Calculated properties

With PET-MAD-S 1.6 (machine-learned potential), we obtain for YInSc4Al2N8 in Cm a Voigt–Reuss–Hill shear modulus of 49.74 GPa, a Hill-averaged Young's modulus of 134.1 GPa, a Hill-averaged Poisson ratio of 0.348, a longitudinal wave speed c_L in a polycrystal of 7.216 km/s, a polycrystalline transverse sound velocity of 3.484 km/s and a Debye characteristic temperature from elastic data of 484.7 K.
Calculations on cubic perovskite SrTiO3 with PBEsol yield a Voigt–Reuss–Hill shear modulus of 118.5 GPa, a Hill-averaged Young's modulus of 292.6 GPa, a C11 of 346.1 GPa, a C12 of 102.6 GPa and a C44 of 116.3 GPa. In experiments on SrTiO3 (Pm-3m), the shear modulus is 116.8 GPa, the Young's modulus is 285 GPa, the C11 is 322 GPa (cubic perovskite, resonant ultrasound spectroscopy), the C12 is 104 GPa (cubic perovskite, resonant ultrasound spectroscopy) and the C44 is 127 GPa (cubic).
With SevenNet-0 (machine-learned potential), we obtain for CSi9 in I-4 a Voigt–Reuss–Hill shear modulus of 39.30 GPa, a Hill-averaged Young's modulus of 103.2 GPa, a C11 of 137.7 GPa, a C12 of 66.35 GPa, a C13 of 72.01 GPa and a C33 of 131.9 GPa.
With SevenNet-l3i5 (machine-learned potential), we obtain for CrMoCSi in R3m a Voigt–Reuss–Hill shear modulus of 45.41 GPa, a Hill-averaged Young's modulus of 126.4 GPa, a C11 of 233.2 GPa, a C12 of 154.3 GPa, a C13 of 170.3 GPa and a C33 of 340.7 GPa.
Calculations on corundum-type Ga2O3 with r²SCAN yield a Voigt–Reuss–Hill shear modulus of 103.8 GPa, a Hill-averaged Young's modulus of 271.3 GPa, a C11 of 412.0 GPa, a C12 of 186.6 GPa and a C13 of 137.3 GPa. In experiments on Ga2O3 (R-3c), the Young's modulus is 283.4 GPa (film, (0001) face, nanoindentation). In experiments on Ga2O3 (β, C2/m), the shear modulus is 88 GPa (Voigt average from measured single-crystal stiffnesses).
With GFN1-xTB (tight binding), we obtain for Ga3AlIn2N6 in P31m a Voigt–Reuss–Hill shear modulus of 41.72 GPa, a Hill-averaged Young's modulus of 108.5 GPa, a C11 of 149.4 GPa, a C12 of 62.28 GPa, a C13 of 54.59 GPa and a C33 of 177.2 GPa.
Calculations on PbHfO3 in Pm-3m (on the lattice of PbTiO3) with PET-OMat-S (machine-learned potential) yield a Voigt–Reuss–Hill shear modulus of 113.4 GPa, a Hill-averaged Young's modulus of 300.3 GPa, a C11 of 551.6 GPa, a C12 of 151.3 GPa and a C44 of 76.03 GPa.
Calculations on KMgBi in P4/nmm with PBEsol yield a Voigt–Reuss–Hill shear modulus of 13.59 GPa, a Hill-averaged Young's modulus of 33.79 GPa, a C11 of 50.97 GPa, a C12 of 6.86 GPa and a C13 of 12.49 GPa.
Calculations on GeSi2N4 in P21/m with PBEsol yield a Voigt–Reuss–Hill shear modulus of 102.6 GPa, a Hill-averaged Young's modulus of 266.9 GPa, a Hill-averaged Poisson ratio of 0.301, a Vickers hardness H_V from an empirical formula of 15.49 GPa and a longitudinal wave speed c_L in a polycrystal of 9.539 km/s.
With Stillinger-Weber (force field), we obtain for Cd3SSeTe in Cc a Voigt–Reuss–Hill shear modulus of 28.70 GPa, a Hill-averaged Young's modulus of 72.54 GPa, an ω_max(Γ) of the simulation cell of 349.9 1/cm and an E − E(Cm order, 71% unlike pairs) of -0.296 meV/atom.
With PET-MAD-S 1.6 (machine-learned potential), we obtain for Mg4TiN4 in P-43m a Voigt–Reuss–Hill shear modulus of 82.75 GPa, a Hill-averaged Young's modulus of 204.7 GPa, a C11 of 246.5 GPa, a C12 of 71.10 GPa, a C44 of 79.60 GPa and a Hill-averaged Poisson ratio of 0.237.
With PET-OMat-S (machine-learned potential), we obtain for Zr5Al2C3 in R-3m a Voigt–Reuss–Hill shear modulus of 92.57 GPa, a Hill-averaged Young's modulus of 224.4 GPa, a C11 of 265.7 GPa, a C12 of 76.45 GPa, a C13 of 59.34 GPa and a C33 of 249.3 GPa.